tetragonal MgCo$_{2}$AsP (space group I4mm) by HSE => volume 13 A^3/atom
monoclinic InAlPSb (space group P2$_{1}$/m) by r²SCAN => volume 23 A^3/atom
NaCl-type ZnS, initial space group R$\bar{3}$m by GGA-PBEsol => volume 16 A^3/atom; vs expt.: ZnS (P63mc): volume = 19.81 Å³/atom (diffraction)
monoclinic C$_{6}$H$_{16}$ClIN$_{2}$Zn (space group C2/c), pressure: 2 GPa by r²SCAN+D3(BJ) => volume 9 A^3/atom; vs expt.: C6H16ClIN2Zn (C2/c) at ambient pressure: volume = 10.90 Å³/atom (100 K, diffraction)
MgMnSe2 (space group P-4m2), at 1.5 GPa by LDA => volume 24 A^3/atom
monoclinic NaZrPO$_{5}$ (space group C2/c), (001) plane strained biaxially by +1.2% by r²SCAN => volume 13 A^3/atom
tetragonal Sc$_{2}$Hf$_{2}$Pd$_{9}$Pt$_{3}$ (space group I4/mmm) by PET-OMat-S (machine-learned potential) => volume 16 A^3/atom
Mn3Fe3PtCo (space group P4mm), +1.5% biaxial strain in the (001) plane by GGA-PBEsol (remark: doubtful) => volume 11 A^3/atom
tetragonal Ta$_{3}$Nb$_{4}$ (space group I4/mmm) by r²SCAN => volume 18 A^3/atom
orthorhombic InAl$_{2}$As$_{3}$ (space group Imm2), +2% [001] uniaxial strain by SevenNet-0 (machine-learned potential) => volume 26 A^3/atom
tetragonal FeNi$_{9}$Pd$_{2}$ (space group P4/mmm) by GGA-PBEsol => volume 11 A^3/atom
monoclinic ZrTiW$_{2}$C$_{3}$ (space group Cm) by mBEEF => volume 12 A^3/atom
triclinic C$_{9}$H$_{7}$P$_{3}$ (space group P$\bar{1}$), (001) plane strained biaxially by +2% by r²SCAN+D3(BJ) => volume 13 A^3/atom
rhombohedral Nb$_{6}$Pt$_{7}$ (space group R$\bar{3}$m) by r²SCAN+rVV10 => volume 17 A^3/atom
monoclinic BaAl$_{4}$O$_{7}$ (space group C2/c) by r²SCAN => volume 14 A^3/atom
hexagonal TiSe$_{2}$ (space group P6$_{3}$mc), (0001) plane strained biaxially by +0.8% by r²SCAN+D3(BJ) => volume 22 A^3/atom; vs expt.: unstrained TiSe2 (P-3m1): volume = 21.80 Å³/atom (diffraction)
C₃H₅AuFN (space group P2₁/m) by r²SCAN+D3(BJ) => volume 10 A^3/atom
orthorhombic RbTe (space group Pbam), +0.8% [100] uniaxial strain by r²SCAN => volume 41 A^3/atom
InBi (space group P4/nmm), -2% uniaxial strain along [110] by r²SCAN-L => volume 32 A^3/atom; vs expt.: unstrained InBi (P4/nmm): volume = 29.88 Å³/atom (diffraction)
hexagonal NpN (space group P6$_{3}$mc) by LDA => volume 17 A^3/atom
orthorhombic CaN$_{6}$ (space group Fddd), (100) plane strained biaxially by -2.4% by GGA-PBEsol => volume 13 A^3/atom
triclinic C$_{16}$H$_{10}$ZnN$_{4}$O$_{2}$ (space group P$\bar{1}$), pressure: 6 GPa by HSE06+D3 => volume 8 A^3/atom
monoclinic AgCd$_{2}$GaSe$_{4}$ (space group Cm), (010) plane strained biaxially by +1% by GGA-PBEsol => volume 27 A^3/atom
rhombohedral IrCu$_{5}$ (space group R32), (10$\bar{1}$0) plane strained biaxially by -2.25% by r²SCAN => volume 12 A^3/atom
rhombohedral MgV$_{2}$TaO$_{6}$ (space group R3) by GGA-PBEsol => volume 11 A^3/atom
Hf2Ir2CoNiAl2 (space group P-4m2), +1% uniaxial strain along [100] by r²SCAN => volume 15 A^3/atom
tetragonal Ti$_{3}$Pd$_{5}$ (space group P4/mmm), pressure: 5 GPa by r²SCAN+SOC => volume 15 A^3/atom
hexagonal Sc$_{4}$InSnC$_{2}$ (space group P$\bar{6}$m2) by PET-OMAD-S (machine-learned potential) => volume 18 A^3/atom
monoclinic NiWO$_{4}$ (space group P2/c), pressure: 4 GPa by GGA-PBEsol => volume 10 A^3/atom; vs expt.: NiWO4 (P2/c) at ambient pressure: volume = 10.65 Å³/atom (diffraction)
monoclinic NaNiO$_{2}$ (space group P2/c) by SevenNet-0 (machine-learned potential) => volume 10 A^3/atom; vs expt.: NaNiO2 (C2/m): volume = 9.98 Å³/atom (diffraction)
Sc5Hf3N8 (space group R-3m) by HSE => volume 11 A^3/atom
rhombohedral KAg$_{2}$PCl$_{6}$ (space group R3), (0001) plane strained biaxially by +1% by r²SCAN => volume 28 A^3/atom